Task: estimate the DFT (PBEsol) result for CsKWBr6 in F-43m.
Answer: mean atomic volume 31 Å3/atom

Q: What does DFT (PBEsol) give for Tl3AsS3 in R3m?
A: The mean atomic volume is 26 Å3/atom.
When Tl3AsS3 (R3m) is measured, the volume is 26.41 Å³/atom (diffraction).

Q: What does PET-MAD-S 1.6+D3(BJ) (machine-learned potential) give for tetradymite-type Bi2Te2Se in R-3m?
A: The mean atomic volume is 33 Å3/atom.

Q: What does MACE-MPA-0 (machine-learned potential) give for Mn4C2PSe in P-6m2?
A: The mean atomic volume is 11 Å3/atom.